1T-PdS2 [P-3m1] | HSE06+D3(BJ) | calculated E_gap: 0.00 eV; vs expt.: PdS2 (Pbca): band gap 0.7 eV
CrVO4-type PVO₄, spins up-down-up-down | SCAN | net magnetic moment μ: 0.00 μB/atom
Co₃B₂ [Imma] | r2SCAN | mean density of states in a window of roughly ±0.2 eV centred on EF: 0.483 states/eV per atom | spin polarisation in the vicinity of the Fermi level: -11.22 % | largest on-site spin moment: 0.581 μ_B
RhC6N6H3 [P-31m], +2.4% biaxial strain in the (0001) plane | HSE06 | εzz (z normal to the (0001) plane): -2.885 %
Mg4ZnCdO6 [C2], -1% uniaxial strain along [010] | HSE06 | calculated E_gap: 3.66 eV
Cs₄BiAsO₅ [Cm] | r2SCAN | ⟨dNN⟩ (As site, 3-fold coordination): 1.773 Å
RhNi₄ [I4/mmm] | r2SCAN | mean density of states in a window of roughly ±0.2 eV centred on EF: 1.124 states/eV per atom | spin polarisation in the vicinity of the Fermi level: -69.76 % | shear modulus (VRH average): 109.3 GPa | Hill-averaged Young's modulus: 281.8 GPa | second-order elastic constant C11: 385.0 GPa | second-order elastic constant C12: 116.8 GPa
C₈H₁₄O₄ [P1], at 1 GPa | rVV10 | lattice parameter a: 5.503 Å | b: 5.952 Å | lattice parameter c: 6.432 Å | volumetric mass density: 1.457 g cm⁻³ | average distance from each atom to its closest neighbor: 1.104 Å | minimum distance from C to its nearest neighbors: 1.096 Å
HgTe [P63/mmc] | optPBE-vdW | mean density of states in a window of roughly ±0.2 eV centred on EF: 0.605 states/eV per atom
BaAg₂ [Cmmm] | PET-MAD-S 1.6 (machine-learned potential) | shear modulus (VRH average): 16.20 GPa | Hill-averaged Young's modulus: 43.19 GPa | Γ-point frequency of the computational cell's topmost phonon branch: 133.8 cm-1 | isotropic Poisson ratio (VRH): 0.333 | isotropic aggregate VP: 3.118 km/s | shear sound speed (polycrystalline): 1.562 km/s
TaGeAs [P4/nmm] | PET-OMat-S (machine-learned potential) | second-order elastic constant C44: 77.33 GPa | isotropic Poisson ratio (VRH): 0.258 | isotropic aggregate VP: 4.873 km/s | shear sound speed (polycrystalline): 2.781 km/s | Debye temperature ΘD from the average sound velocity: 355.9 K
RuPd₃Ir₂Si₃ [Amm2] | r2SCAN | volumetric mass density: 11.65 g cm⁻³ | average distance from each atom to its closest neighbor: 2.406 Å | lattice parameter a: 3.719 Å | b: 10.94 Å | lattice parameter c: 6.228 Å | ⟨dNN⟩ (Ir site, 12-fold coordination): 2.727 Å
ordered Si₁.₅Ge₀.₅C [Cmc2₁], +1% uniaxial strain along [100], other dimensions held | MACE-MPA-0 (machine-learned potential) | strain-induced change in total energy: 0.926 meV/atom | σ (uniaxial, tension positive): 2.206 GPa
Ta5WMo4 [P4/mmm] | MACE-MPA-0 (machine-learned potential) | second-order elastic constant C44: 53.17 GPa | isotropic Poisson ratio (VRH): 0.367 | isotropic aggregate VP: 5.156 km/s | shear sound speed (polycrystalline): 2.360 km/s | Debye temperature ΘD from the average sound velocity: 308.4 K
YIrAl6 [P4/mmm] | PBEsol | mean density of states in a window of roughly ±0.2 eV centred on EF: 0.353 states/eV per atom
ordered TiV₂Mo₀.₅W₀.₅Si₂ [Cm] | HISS+SOC | calculated E_gap: 0.00 eV
Rb₂CdGeTe₄ [I4̄2m] | GW (G0W0 from PBEsol) | calculated min. direct gap: 1.938 eV
Zr₂Rh₄NiIr [Cmmm] | vdW-DF-C09 (remark: doubtful: it includes the strain energy of another functional's geometry) | heat of formation: -0.68 eV atom⁻¹
GaIn4AsSb4 [Cm] | MACE-MPA-0 (machine-learned potential) | V/N: 33.5 A^3/atom
BaMn2As2O [P4/mmm], spins 120° spiral | LDA | mean density of states in a window of roughly ±0.4 eV centred on EF: 0.665 states/eV per atom | largest on-site spin moment: 2.831 μ_B | energy relative to the ferromagnetically initialized state: 14.61 meV per Mn atom
NiSi [P4/mmm] | PBEsol | second-order elastic constant C13: 179.8 GPa | second-order elastic constant C33: 246.4 GPa | second-order elastic constant C44: 11.89 GPa | isotropic Poisson ratio (VRH): 0.435 | isotropic aggregate VP: 5.944 km/s | shear sound speed (polycrystalline): 2.018 km/s
Cu₂NBr [P6̄m2] | PBEsol | mean density of states in a window of roughly ±0.4 eV centred on EF: 0.364 states/eV per atom
ordered In₀.₅Ga₀.₅As [Fd3̄m] | PBEsol | mean density of states in a window of roughly ±0.4 eV centred on EF: 0.540 states/eV per atom | relative energy vs. P4/mmm ordering: -31.56 meV/atom
ordered AlP₀.₄As₀.₆ [I4̄m2], at 2 GPa | mBJ | calculated E_gap: 2.13 eV
ZrSnPt₂Se₈ [C2/m] | PBE0 (remark: doubtful: it includes the strain energy of another functional's geometry) | relative energy vs. P2/m ordering: -17.82 meV/atom
CoNi₂Ag₃Sn₆ [Pm], on the lattice of CoNi2Ag3Al6 | PBEsol | mean density of states in a window of roughly ±0.4 eV centred on EF: 0.420 states/eV per atom
Ca₂MgAsN [P4/mmm] | SevenNet-l3i5 (machine-learned potential) | heat of formation: -1.01 eV atom⁻¹
Sc₃Sb₂Te [P6₃/mmc], +2% uniaxial strain along [1-100] | PBEsol | V/N: 24.8 A^3/atom
BaPtIrSi₂ [I4̄m2] | PBEsol | V/N: 20.3 A^3/atom
ordered NaTaSe₁.₅S₀.₅ [P3m1] | MS-B86bl (remark: doubtful) | hole conductivity effective mass (directional harmonic mean): 0.713 m₀
NpNi₂Pb₂ [I4/mmm] | HSE06 (remark: doubtful: the cells may be in different spin or electronic states, so their differences needn't come from the stated change) | largest on-site spin moment: 4.002 μ_B
ordered Ga₀.₅Al₀.₅P₀.₅As₀.₅ [Pmm2], -3% biaxial strain in the (001) plane, other dimensions held | LDA | calculated E_gap: 0.87 eV